DFT results

Formula	Symmetry	System	Method	Remark	Result	measured
MgCd4SSe4	Imm2	-	DFT (PBEsol)	-	energy of formation -0.71 eV per atom	-
(001) Ru surface	Fm-3m	3.7 Å film	CHGNet 0.3.0 (machine-learned potential)	-	surface energy 2.20 J/m²	-
Mo3S4Te2	Cm	freestanding sheet, 2 layers	DFT (PBE)	doubtful	electron affinity 3.38 eV	-
Sn2SSe3	P3m1	N dopant on a S site, 1 in 4	DFT-LDA	doubtful: it includes the strain energy of another functional's geometry	substitution energy 2.71 eV	-
2H β-GaSe	-	freestanding sheet, 2 layers	DFT-LDA	-	ionization potential 5.65 eV	GaSe (P-6m2): ionisation energy 5.4 eV (ultraviolet photoemission in ultrahigh vacuum)
(11-20) Sn2Si3C4Ge surface	P3m1	6.9 Å film	DFT-LDA	doubtful: it includes the strain energy of another functional's geometry	surface energy 1.50 J/m²	-
(10-10) VTaC2 surface	R-3m	4.4 Å film	DFT (PBE)	-	work function 4.46 eV	-
Zn2SeTe	P3m1	-	Stillinger-Weber (force field)	-	volume 25.6 Å³ per atom	-
Ti5RuAl10	P4mm	Hf substituting for Ti (site 3 of 5), 10% Hf	r2SCAN meta-GGA	-	lattice constant a 3.910 Å; lattice constant c 16.33 Å; mean distance from the doped site to its 12 nearest neighbours 2.850 Å; change in volume per atom 1.018 %	-
SnGe2SeTe2	P3m1	-	DFT (PBE)	-	mean electron mass 0.32 electron masses	-
AlRhTa2O8	Imm2	-	DFT (PBEsol)	-	energy of formation -2.51 eV per atom	-
wurtzite CdS	P63mc	(11-20) surface, 8.3 Å film	PBEsol+D3(BJ)	-	electron affinity 4.01 eV	CdS (P63mc): electron affinity 4.5 eV (n-type)
LiBiBr4	C2/m	-	PBE+D3(BJ)	-	mean spacing of the layers 6.343 Å	-
TiTaWN3	P3m1	-	DFT (PBEsol)	-	density of states within about 0.4 eV of the Fermi level 0.278 states/eV per atom	-
Ti2WMoAl12	I4/mmm	neutral vacancy on the Al sublattice (next to 8 Al and 4 Ti), 32-atom cell	DFT (PBE)	-	density of states within about 0.4 eV of the Fermi level 0.392 states/eV per atom	-
(110) TlPbI3 surface	Cmcm	8.7 Å film	r2SCAN meta-GGA	-	electron affinity 3.29 eV	-